bertrandite (Be4Si2O7(OH)2) was studied in RPBE, where its volume per atom equals 9.6 Å³ per atom. When Be4Si2O7(OH)2 (Cmc21) is measured, the volume is 8.94 Å³/atom (diffraction).

Within G0W0 from r2SCAN+U, lanthanum ferrite perovskite (Pnma, orthorhombic) (geometry optimized at the r²SCAN+U level) is found to have a calculated min. direct gap of 3.82 eV.

Cu2CdSiS4 (Pmn21) was studied in BEEF-vdW, where its formation energy per atom equals -0.53 eV/atom.

antimony sulfobromide (Pnma, orthorhombic) was studied in revPBE (remark: it relaxed far from the starting structure), where its volume per atom equals 44.1 Å³ per atom. Measurements on it find a volume of 26.01 Å³/atom (diffraction).

Within optB86b-vdW, cobalt chromite spinel is found to have a net magnetization of 0.00 Bohr magnetons per atom. Experimentally, CoCr2O4 (Fd-3m) has a saturation moment per atom of 0.0257 μB (spinel, 4 K).

potassium nonahydridorhenate (P-62m, hexagonal) was studied in revPBE, where its unit-cell edge length a equals 9.809 angstrom and its lattice constant c equals 5.770 angstrom. Measurements on it find a = 9.607, c = 5.508 Å (hexagonal).

Within vdW-DF3-opt2, hexagonal MnPtGa (P63/mmc) is found to have a formation energy per atom of -0.40 eV/atom.

Within CAM-B3LYP, GdCd4O(BO3)3 (Cm, monoclinic) (with r2SCAN cell and atomic positions) is found to have a calculated bandgap energy of 6.87 eV.